crystal; space group; system; observed; method; remark; work function Φ [eV]
Hf2Au3; P4/nmm; (100) surface, 5.3 Å film; -; HSE06; -; 3.97
Hf4SbAs2P; P-6m2; (11-20) surface, 7.5 Å film; -; PBEsol; -; 4.17
Co4FeIr; #47; (110) face, 4.1 Å thick film; -; HSEsol; "not the ground state; doubtful"; 4.93
CaY2Te3; P-3m1; (11-20) surface, 4.4 Å film; -; vdW-DF2; -; 3.38
AlCoRu; #63; (001) face, 10.6 Å thick film; -; PBEsol; -; 4.84
BaHg2; #74; (110) face, 10.8 Å thick film; -; r2SCAN; -; 2.79
Co2Ni3Pd2; #44; (100) face, 3.9 Å thick film; -; PBEsol; -; 4.64
Au2Ga5; #15; (001) face, 4.9 Å thick film; -; HSE06; -; 4.40
Hf3Zr2Mn; Cmmm; (100) surface, 7.3 Å film; -; LDA; -; 4.32
GeHfV; #129; (001) face, 14.4 Å thick film; -; HSE06; -; 2.58
Hf5NbIn2; I4/mmm; (100) surface, 10.8 Å film; -; SG4; -; 4.01
1T-PdSe2; P-3m1; (11-20) surface, 5.6 Å film; PdSe2 (puckered pentagonal layered, Pbca): work function = 4.88 eV (film, 20 layers, Kelvin probe force microscopy); rMGGAC; -; 5.48
GeLaNNi; #129; (100) face, 7.6 Å thick film; -; HSE06; -; 2.64
Co3Si; #59; (100) face, 5.9 Å thick film; -; HSE06; -; 4.64
TaTi; #65; (010) face, 8.0 Å thick film; -; PBEsol; -; 3.34
Ge4Ir2Ni; -; slab model of the (001) surface, thickness ≈ 11 Å, indices referred to the ordered cell, Co substituted for the outermost Ir; -; LDA; -; 4.81